Simulation summary

| Formula | Space group | System | Functional | Remark | Result | observed |
|---|---|---|---|---|---|---|
| zinc-blende indium arsenide | - | +1.5% [111] uniaxial strain | PBEsol | without LO-TO splitting | ω$_{max}$(Γ) 206 1/cm | unstrained InAs (F-43m): highest zone-centre phonon = 216.3 cm⁻¹ (Raman line scan) |
| In$_{8}$Te$_{3}$Se$_{3}$S$_{2}$ | P3m1 | under +3% shear between [1$\bar{1}$00] and [0001] | PBE+D3(BJ) | - | average nearest-neighbour interatomic distance 2.701 Å; shortest S–neighbor distance in the first coordination shell 2.589 Å; maximum distance from S to its first-shell neighbors 2.595 Å | - |
| Cd$_{3}$MgSe$_{4}$ | P3m1 | - | PBE | - | B$_{0}$ 45 GPa | - |
| Al$_{2}$AsSb | R3m | - | PET-OMAD-S (machine-learned potential) | - | stiffness matrix element C44 28.33 GPa | - |
| Ca3Cu2O4Cl2 | I4/mmm | - | SevenNet-l3i5 (machine-learned potential) | doubtful: it includes the strain energy of another functional's geometry | formation energy per atom -1.96 eV per atom | - |
| Ga$_{7}$Ir$_{3}$Gd | R$\bar{3}$c | - | PBE+U | - | volume 17.5 Å³/atom | - |
| InScN$_{2}$ | R$\bar{3}$m | - | TPSS | - | electron effective mass m* 0.69 m_0 | - |
| niobium nitride | P6$_{3}$mc | - | PBE | - | a-axis length 3.189 Å; c-axis lattice parameter 6.013 Å; density ρ 6.705 g/cm³; average nearest-neighbour interatomic distance 1.984 Å | NbN (δ, cubic, Fm-3m): density = 8.3 g/cm³ |